Computed values

## ordered Mg0.375Zn0.625O [No. 38]
HSE06@PBE results
computed widest gap near the Fermi level: 3.366 eV
computed gap between filled and empty levels: 3.366 eV

## SiGe [C2/c]
HSE06 results
computed widest gap near the Fermi level: 1.223 eV
computed gap between filled and empty levels: 1.223 eV
experiment: Si0.5Ge0.5 (alloy, amorphous): optical gap = 1.43 eV (film, hydrogenated a-Si,Ge:H, about 50 at.% Ge, magnetron sputtered, Tauc plot)

## CLi [No. 71]
HSE06@PBE results
computed widest gap near the Fermi level: 4.536 eV
computed gap between filled and empty levels: 4.536 eV

## Al5As2PSb2 [No. 8], substitutional Ge impurity at the Sb site (site 1 of 2), 1 in 6
PBE results
computed widest gap near the Fermi level: 0.698 eV
computed gap between filled and empty levels: 0.000 eV

## 4H-CSi, substitutional Bi impurity at the Si site (site 1 of 2), 1 in 16
r2SCAN results
computed widest gap near the Fermi level: 2.334 eV
computed gap between filled and empty levels: 0.000 eV
experiment: undoped CSi (4H, P63mc): band gap = 3.26 eV (300 K)

## FeO3Sc [No. 155], neutral Sc monovacancy, 40-atom cell
PBEsol results
computed widest gap near the Fermi level: 0.450 eV
computed gap between filled and empty levels: 0.450 eV

## ordered Zn0.5Hg0.5S [No. 8], substitutional Mg impurity at the Hg site (site 2 of 2), 1 in 9
HSE06@PBE results
computed widest gap near the Fermi level: 1.685 eV
computed gap between filled and empty levels: 1.685 eV

## Al2GaN3 [No. 156], neutral Al monovacancy (site 2 of 2), 24-atom cell
PBE0 results
remark: doubtful: the moment doesn't fit the electron count, so bands are partly filled on this k-mesh
computed widest gap near the Fermi level: 2.271 eV
computed gap between filled and empty levels: 0.000 eV
net spin moment of the cell: 1.5 μB
largest spin moment on one atom: 0.436 μB
experiment: Al2GaN3 (alloy, P63mc): band gap = 4.87 eV (film, optical transmittance and reflectance)

## Mo3S4Se4W [No. 6], neutral Se monovacancy (site 4 of 4), 24-atom cell
PBE0 results
computed widest gap near the Fermi level: 1.809 eV
computed gap between filled and empty levels: 1.809 eV

## cubic Mg2Si
HSE06 results
computed widest gap near the Fermi level: 0.577 eV
computed gap between filled and empty levels: 0.577 eV
experiment: band gap = 0.8 eV (approximate value)

## Ge2HfO8Zr [No. 5], neutral Ge monovacancy (site 2 of 2), 24-atom cell
HSE06@PBE results
computed widest gap near the Fermi level: 3.358 eV
computed gap between filled and empty levels: 2.040 eV
net spin moment of the cell: 4 μB
largest spin moment on one atom: 0.449 μB

## Cd2S2SeZn [No. 119]
HSE06@PBE results
computed widest gap near the Fermi level: 2.002 eV
computed gap between filled and empty levels: 2.002 eV

## GeS2 [No. 72], under -2.4% of biaxial strain in the (001) plane
LDA results
computed widest gap near the Fermi level: 1.214 eV
computed gap between filled and empty levels: 1.214 eV
experiment: unstrained GeS2 (phase not stated): band gap = 3.4 eV

## Al2Ga3InN6 [No. 156]
HSE06@PBE results
computed widest gap near the Fermi level: 1.985 eV
computed gap between filled and empty levels: 1.985 eV

## InAlN2 [Cm]
HSE06 results
computed widest gap near the Fermi level: 1.894 eV
computed gap between filled and empty levels: 1.894 eV
experiment: Al0.5In0.5N (alloy, wurtzite, P63mc): optical gap = 2.56 eV (film, sputtered on sapphire, degenerate n-type 10^20-10^21 cm-3, Burstein-Moss shifted)

## CaGa2P2 [No. 194], neutral H interstitial, 30-atom cell
PBE results
computed widest gap near the Fermi level: 0.226 eV
computed gap between filled and empty levels: 0.000 eV

## ZrO2 [Pca21], Hf substituting for Zr, 1 in 8
HSE06@PBE results
computed widest gap near the Fermi level: 5.916 eV
computed gap between filled and empty levels: 5.916 eV
experiment: undoped ZrO2 (P21/c): band gap = 5.3 eV

## ordered Cd0.25Zn0.75S [No. 156]
r2SCAN+D3(BJ) results
computed widest gap near the Fermi level: 2.155 eV
computed gap between filled and empty levels: 2.155 eV
experiment: Cd0.25Zn0.75S (alloy, P63mc): band gap = 3.2 eV (film, optical absorption)

## CdMg2O5Zn2 [No. 160]
HSE06@PBE results
computed widest gap near the Fermi level: 2.301 eV
computed gap between filled and empty levels: 2.301 eV

## Cd4Zn2S3Se3 [P3m1], As substituting for S (next to 1 Cd and 3 Zn), 1 in 9
PBE+D4 results
remark: doubtful: the moment doesn't fit the electron count, so bands are partly filled on this k-mesh
computed widest gap near the Fermi level: 0.711 eV
computed gap between filled and empty levels: 0.000 eV

## Mg3OSe5Zn3 [No. 146]
HSEsol results
computed widest gap near the Fermi level: 2.367 eV
computed gap between filled and empty levels: 2.367 eV

## Sc2GaAlO6 [R3], neutral Al vacancy, 40-atom cell
r2SCAN+rVV10 results
computed widest gap near the Fermi level: 4.442 eV
computed gap between filled and empty levels: 0.477 eV

## GeN4Si2 [No. 11], substitutional Sb impurity at the Si site (site 1 of 2), 25% Sb
HSE06 results
computed widest gap near the Fermi level: 0.839 eV
computed gap between filled and empty levels: 0.653 eV
net spin moment of the cell: 0.997 μB
largest spin moment on one atom: 0.299 μB

## Tl2O, sheet
HSE06@PBE results
computed widest gap near the Fermi level: 1.474 eV
computed gap between filled and empty levels: 1.474 eV